Calculated properties

Sc<sub>2</sub>ZnGa [Fm-3m] by DFT-PBEsol -> volume 18 Å3/atom
FrCs<sub>3</sub>CuBr<sub>3</sub> [Amm2] by DFT (r2SCAN) (remark: doubtful) -> hole eff. mass (directional harmonic avg.) 2.309 m_0
Na [Im-3m] by hybrid DFT (HSE06) -> volume 38 Å3/atom [observed: volume = 37.98 Å³/atom (78 K, diffraction)]
Sc3YAl8 [P3m1] by DFT (r2SCAN) -> ρ 3.280 g/cm3, average nearest-neighbor distance 2.814 Å, lattice constant a 5.377 Å, c-axis lattice parameter 8.888 Å, mean Sc-site bond distance (CN = 16) 3.192 Å